Calculated properties

Within PBEsol, Sc₂KOTe₂ [P4/mmm, tetragonal] is found to have a compression modulus of 43 GPa. Within r2SCAN, BePt [P2₁3, cubic] is found to have a compression modulus of 207 GPa. LaBaH₂OCl [P4/nmm, tetragonal] was studied in r2SCAN+rVV10, where its compression modulus equals 56 GPa. Zr₂TeO₆ [P2₁/c, monoclinic] was studied in r2SCAN, where its compression modulus equals 101 GPa. Zn₈Ni₅ [I-43m, cubic] was studied in r2SCAN, where its compression modulus equals 148 GPa. Within r2SCAN, HfSc₂HgS₆ [Imma, orthorhombic] is found to have a compression modulus of 60 GPa. Within r2SCAN+rVV10, Ga₃Pt₄Cs [P4/mmm, tetragonal] is found to have a compression modulus of 51 GPa. AuAs₂ [Pbcn, orthorhombic] was studied in r2SCAN, where its compression modulus equals 50 GPa. Within r2SCAN+rVV10, Ga₂La₃Se₇ [P2₁, monoclinic] is found to have a compression modulus of 52 GPa. SnPd₄Sb₃ [Imm2, orthorhombic] was studied in r2SCAN, where its compression modulus equals 117 GPa. Cs2LiAlAsP [C2/m] was studied in r2SCAN+rVV10, where its compression modulus equals 25 GPa. Th₂CuN₃ [Immm, orthorhombic] was studied in r2SCAN, where its compression modulus equals 179 GPa. Within r2SCAN, MoScBaKO₆ [F-43m, cubic] is found to have a compression modulus of 157 GPa. AlGa₂F₇ [Cmcm, orthorhombic] was studied in r2SCAN+rVV10, where its compression modulus equals 67 GPa. Ti3CuAu2 [Pmma] was studied in r2SCAN, where its compression modulus equals 143 GPa. Within r2SCAN+rVV10, β-diarsenic tritelluride [R-3m, rhombohedral] is found to have a compression modulus of 34 GPa. When it is measured, the bulk modulus is 37 GPa (295 K, synchrotron powder XRD in a diamond anvil cell).